DFT results

Mn5Te4 [I4/m] | PBEsol+DMFT | calculated VBM–CBM gap: 0.00 eV
TiHf3S4Se4 [Pm] | DFT (LDA) (remark: doubtful: the gap is so narrow that the bands may be crossed or inverted) | calculated VBM–CBM gap: 0.14 eV
niobium disulfide [P4_2/mnm] | DFT-HSE06 | calculated VBM–CBM gap: 0.00 eV [expt.: NbS2 (2H, P63/mmc): band gap = 0 eV (a metal, no gap)]
Ta2Mo2C3 [C2/m], (001) surface, 10.4 Å film | DFT-HSE06 | calculated VBM–CBM gap: 0.00 eV
SnCuNi2 [Pmmm] | HSEsol+SOC | calculated VBM–CBM gap: 0.00 eV
Rh3Mn3ScP4 [P-6m2] | DFT-r2SCAN | calculated VBM–CBM gap: 0.00 eV
MgPbBr4 [P2/m], sheet, 2 layers | HISS | calculated VBM–CBM gap: 4.11 eV
Zn3Mo(0001) surface [P6_3/mmc], 4.4 Å thick film | DFT-HSE06 | calculated VBM–CBM gap: 0.00 eV
GaSr2SbP(0 1 0) surface [P2_1/m], 4.4 Å thick film | HSE12 | calculated VBM–CBM gap: 0.27 eV
Al2Ni2Y [I4/mmm] | DFT-HSE06 | calculated VBM–CBM gap: 0.00 eV
Hf6CuZn5 [Immm] | mBEEF | calculated VBM–CBM gap: 0.00 eV
D023 zirconium trialuminide(1 0 0) surface, 8.0 Å thick film | DFT (LDA) | calculated VBM–CBM gap: 0.00 eV [expt.: bulk ZrAl3 (tetragonal, I4/mmm): band gap = 0 eV (a metal, no gap)]
NaAsS2(1 0 0) surface [C2/c], 13.2 Å thick film | DFT-r2SCAN | calculated VBM–CBM gap: 1.70 eV [expt.: bulk NaAsS2 (P21/c): band gap = 2.23 eV]
NbMgCaN3 [C2] | DFT-HSE06 | calculated VBM–CBM gap: 2.20 eV
BaNaSeF [P4/nmm] | DFT-HSE06 | calculated VBM–CBM gap: 3.77 eV
copper diphosphide [P2_1/c] | DFT-PBEsol | calculated VBM–CBM gap: 0.72 eV [expt.: band gap = 1.55 eV (optical absorption edge at room temperature)]